DFT results

formula  space group  system  method  remark  result  expt.
CsAuBr2I  I4/mmm  -  GAM  -  calculated minimum direct energy gap 0.904 eV  -
MgSiO3 post-perovskite  -  -3% isotropic strain within the (001) plane  PBEsol  -  calculated minimum direct energy gap 5.449 eV  unstrained MgSiO3 (enstatite, Pbca): band gap 8.8 eV (300 K, normal-incidence specular reflectance)
ScAl2BN4  R3m  -  CAM-B3LYP  -  calculated minimum direct energy gap 7.900 eV  -
Zn2Si2AsP2Sb  P1  -  HSE06  -  calculated minimum direct energy gap 1.499 eV  -
Zn2Sb2O7  C2/m  -1.2% uniaxial strain parallel to [001]  r2SCAN50  -  calculated minimum direct energy gap 6.948 eV  -
Ta4Fe2NiPtSn4  I-4  -  HSE06  -  calculated minimum direct energy gap 1.554 eV; Voigt–Reuss–Hill shear modulus 88.92 GPa; Young's modulus (Voigt–Reuss–Hill average) 229.7 GPa; c11 313.8 GPa; c12 118.2 GPa; c13 116.7 GPa  -
CuBS2  P21  +0.75% uniaxial strain parallel to [001]  HSE06  -  calculated minimum direct energy gap 2.269 eV; ΔE vs. the undeformed cell 0.402 meV atom⁻¹; uniaxial stress (+ tensile, − compressive) 1.142 GPa  CuBS2 (I-42d): optical gap 3.61 eV (at an unstated temperature, by diffuse reflectance, on a powder)
C32H34N2O2S2  P-1  -  PBEsol+D3(BJ)  doubtful: the cell isn't fully relaxed  calculated minimum direct energy gap 0.880 eV  -
ordered Sr0.5Ca0.5O2  C2/m  -  B1WC  -  calculated minimum direct energy gap 4.030 eV  -
P4SO6  P21/c  pressurized to 1 GPa  HSE06+D3(BJ)  -  calculated minimum direct energy gap 4.511 eV; directional harmonic mean hole mass ⟨1/mh*⟩⁻¹ 0.806 m0  -
CdZn5Se2Te4  P3m1  on the lattice of MgZn5Se2Te4  PBEsol0  -  calculated minimum direct energy gap 1.789 eV  -
UBi2O6  P-3m1  +0.5% isotropic strain within the (0001) plane  HSE06  -  calculated minimum direct energy gap 3.156 eV  -
Cu2CaSiS3Se  Cm  -  PBEsol  -  calculated minimum direct energy gap 1.682 eV  -
KSnAs  P63mc  -  PBEsol  -  calculated minimum direct energy gap 0.457 eV  -
MgZn2Te3  Imm2  -  HSE06  -  calculated minimum direct energy gap 2.583 eV  -
TlCu7O4  C2/m  -  PBEsol0  -  calculated minimum direct energy gap 2.353 eV  -